First-principles data

Q: What does r²SCAN+rVV10 give for YCuZnAl2 in #107 (remark: doubtful: it includes the strain energy of another functional's geometry)?
A: The formation energy is -0.48 eV/atom.

Q: What does SevenNet-l3i5+D3(BJ) (machine-learned potential) give for C8H32N4O16P4 in #82 (pressure: 4 GPa)?
A: The lowest optical phonon frequency at Γ (imaginary shown as negative) is 55.84 1/cm.

Q: What does HISS give for Ba3ZrTiRuO9 in #38 (cell parameters taken from Sr3ZrTiRuO9)?
A: The computed energy gap is 0.00 eV.

Task: estimate the DFT (PBEsol) result for NbW2CoAl2 in #51.
Answer: DOS within ~0.4 eV of E_F 0.815 states/eV per atom, VRH shear modulus G 46.90 GPa, Young's modulus E in the Hill approximation 130.8 GPa, Poisson's ratio (Hill) 0.394, longitudinal acoustic velocity (polycrystalline average) 4.955 km s⁻¹ and polycrystalline transverse sound velocity 2.072 km s⁻¹

Task: estimate the r²SCAN+rVV10 result for C10H22MnN4O16P4 in #2 (pressure: 2.5 GPa).
Answer: net spin moment 0.09 μB per atom

Q: What does WC give for NbTe in P63/mmc?
A: The DOS within ~0.2 eV of E_F is 0.517 states/eV per atom and the mean carrier speed at the Fermi energy is 3.962 10⁵ m/s.

Q: What does DFT (PBEsol) give for NaYbSe2 in #194?
A: The average volume per atom is 24.5 Å³/atom.
When NaYbSe2 (R-3m) is measured, the volume is 24.67 Å³/atom (298 K, diffraction).

Task: estimate the MS0 result for Cs3Rb2AuSbAs in #160.
Answer: formation energy -0.49 eV/atom

Task: estimate the hybrid DFT (HSE06) result for thortveitite-type In2Ge2O7 in #12 ([001]–[010] shear strain: +1.5%).
Answer: computed energy gap 3.89 eV
Experimentally, unstrained In2Ge2O7 (C2/m) has a band gap of 4.43 eV.

Q: What does DFT (PBEsol) give for Nb8Tl in #139?
A: The computed energy gap is 0.00 eV.

Q: What does GW (G0W0 from r²SCAN) give for LaAgSeSO8 in #156?
A: The computed smallest valence-to-conduction band gap at the same k-point is 6.016 eV.

Task: estimate the rigid-ion Morse (force field) result for delafossite CuAlO2 in #166 (under uniaxial strain of -1% in the [0001] direction).
Answer: average volume per atom 9.8 Å³/atom
Experimentally, unstrained CuAlO2 (R-3m) has a volume of 10.04 Å³/atom (diffraction).